compound & space group & case & functional & remark & result & expt. \\
\hline
orthorhombic KGaTa$_{3}$WTe$_{4}$ & Immm, no. 71 & - & r2SCAN+rVV10 & - & density 8.37 g/cm³; cohesive energy per atom 5.19 eV per atom; electronic density of states at the Fermi level N(E$_{F}$) 0.232 per eV per atom & - \\
tetragonal GaZr$_{2}$SbSe$_{2}$ & P-4m2, no. 115 & (001)-oriented surface & r2SCAN & - & E$_{vac}$ − E$_{F}$ 4.68 eV & - \\
Pt2GaSb & Pmmn & (001) surface, sites: 1 & RPA, on RPBE's structures & - & adsorption energy ΔE$_{ads}$ of O at the random-phase approximation (RPA) level 1.79 eV; ΔE$_{ads}$ of OH at the RPA level 0.27 eV; E$_{ads}$(O) − E$_{ads}$(OH) (RPA) 1.52 eV & - \\
KTlLa4O4Te3 & C2/m & - & r2SCAN & - & modulus of rigidity 23 GPa; E 57 GPa & - \\
Hg3(HF)2(OH)3F3 & P21 & - & r2SCAN+rVV10 & - & computed bandgap energy 2.07 eV & - \\
cubic Sr$_{4}$Ga$_{6}$O$_{13}$ & I-43m, no. 217 & - & HSE06 & - & computed min. direct gap 4.36 eV; computed band gap including spin-orbit coupling 4.31 eV; density 4.07 g/cm³; formation energy with respect to competing phases 49 meV atom⁻¹ & - \\
trigonal Li$_{2}$ThN$_{2}$ & P-3m1, no. 164 & - & HSE06 & - & computed bandgap energy 3.26 eV & - \\
NaCaSn3GeAs4 & R3m & - & r2SCAN+rVV10 & - & density 5.32 g/cm³; formation energy with respect to competing phases 31 meV atom⁻¹; cohesive energy per atom 3.45 eV per atom; electronic density of states at the Fermi level N(E$_{F}$) 0.14 per eV per atom & - \\
orthorhombic MgInSnAs$_{3}$ & Imm2, no. 44 & (105)-oriented surface & r2SCAN+rVV10 & may be polar & γ$_{surf}$ 0.81 J m⁻² & - \\
tetragonal Ca$_{5}$Ge$_{3}$H & I4/mcm, no. 140 & - & r2SCAN & - & volume 23.9 Å3/atom & - \\
cubic ErPt$_{2}$ & Fd-3m, no. 227 & (110)-oriented surface & RPBE & - & O adsorption energy (RPBE) -1.47 eV; CO adsorption energy (RPBE) -1.53 eV; RPBE ΔΔE_ads (O − CO) 0.06 eV & - \\
Nd2Ir2O7 & R-3 & - & r2SCAN & 4f moments left out & maximum local magnetic moment 0.29 μ_B; saturation magnetic polarisation J$_{s}$ 0.00 T; lowest energy among non-FM spin configurations, referenced to FM -17 meV per magnetic atom & Nd2Ir2O7 (pyrochlore, Fd-3m): ordered moment = 2.4 μB (powder, for Nd, neutron scattering) \\
Hf3N4 & P2/c & - & r2SCAN & - & modulus of rigidity 117 GPa; E 293 GPa & - \\
In2(CN2)3 & R-3c & (10-11) surface & r2SCAN & - & γ$_{surf}$ 0.67 J m⁻² & - \\
AgInGeS₄ & I4̄ & - & HSE06 & - & computed bandgap energy 2.02 eV & - \\
trigonal Sc$_{3}$Hf$_{2}$TiC$_{4}$ & P3m1, no. 156 & isolated O solute atom & r2SCAN & - & heat of solution of oxygen on the carbon sublattice -7.44 eV; enthalpy of solution of O substituting for C at the solubility limit -0.59 eV; volume change per O atom substituting for C -5.4 Å^3 & - \\
monoclinic ordered Sc$_{0.25}$Ga$_{0.75}$N & Cm, no. 8 & (11-1)-oriented surface & r2SCAN & - & γ$_{surf}$ 1.61 J m⁻² & - \\
monoclinic ordered ZnTe$_{0.8}$Se$_{0.2}$ & C2, no. 5 & - & r2SCAN & - & volume 27.3 Å3/atom & - \\
hexagonal Fe$_{3}$AlSi$_{2}$ & P6/mmm, no. 191 & - & r2SCAN & - & volume 13.5 Å3/atom & - \\
monoclinic La$_{3}$Zn$_{3}$As$_{3}$N$_{2}$ & P2$_{1}$/m, no. 11 & (101)-oriented surface & r2SCAN & on (101), C next to La, H to N & CH$_{4}$ dissociated-state energy with the fragments next to each other (r2SCAN meta-GGA) -0.64 eV & - \\
delafossite silver aluminum oxide & R-3m, no. 166 & neutral missing O atom & r2SCAN & - & change in net magnetic moment per vacancy 0.00 μ_B & - \\
Cr2TiN2H & P-3m1 & - & r2SCAN & - & maximum local magnetic moment 2.31 μ_B; saturation magnetic polarisation J$_{s}$ 0.00 T; magnitude of the spin polarization at the Fermi level 0.00 %; lowest energy among non-FM spin configurations, referenced to FM -35 meV per magnetic atom & - \\
monoclinic Bi$_{2}$MgPtO$_{6}$ & P2$_{1}$/c, no. 14 & - & HSE06 & - & formation energy per atom -1.26 eV per atom & - \\
trigonal Mg$_{3}$Ga$_{8}$As$_{10}$ & P3m1, no. 156 & - & r2SCAN & - & density 4.74 g/cm³; cohesive energy per atom 3.18 eV per atom & - \\
monoclinic Mg$_{15}$BeO$_{16}$ & Cm, no. 8 & (010)-oriented surface & r2SCAN & - & γ$_{surf}$ 1.73 J m⁻² & - \\
tetragonal Rb$_{6}$Al$_{3}$H$_{4}$F$_{11}$ & P4/mmm, no. 123 & - & r2SCAN & - & density 3.11 g/cm³; formation energy with respect to competing phases 16 meV atom⁻¹; cohesive energy per atom 4.08 eV per atom & - \\
monoclinic Al$_{2}$Ge$_{2}$O$_{7}$ & C2/c, no. 15 & carriers: electrons & HSE06 with spin-orbit coupling where it matters, at 300 K & - & conduction-band DOS effective mass from HSE06 0.40 m_0 & - \\
orthorhombic barium disilicate & Pnma, no. 62 & H in an interstitial position & r2SCAN, against HSE06's band edges & - & donor ionisation energy (E$_{C}$ − E$_{D}$) 2.22 eV; defect acceptor level above the valence band edge 4.39 eV; depth of the defect's deepest level from the nearer band edge 2.22 eV; formation energy of H_i⁺ at the VBM relative to H$_{2}$ gas -2.24 eV & - \\
orthorhombic bismuth fluoride & Pnma, no. 62 & - & HSE06 & - & computed bandgap energy 6.17 eV & - \\
orthorhombic Ti$_{2}$WN$_{4}$ & Cmmm, no. 65 & - & r2SCAN & - & volume 10.7 Å3/atom & - \\
tetragonal CsAlSi$_{4}$Te$_{10}$ & I-4, no. 82 & - & an optimally tuned hybrid with spin-orbit coupling & - & computed bandgap energy 2.98 eV & - \\
hexagonal RbHf$_{7}$Nb$_{2}$N$_{10}$ & P-6m2, no. 187 & - & r2SCAN & - & equilibrium crystal shape (ECS) elongation 1; Wulff area fraction of the main facet family 60 %; formation energy ΔE$_{f}$ for a 5 nm crystallite -1.494 eV per atom; ECS sphericity 0.73 & - \\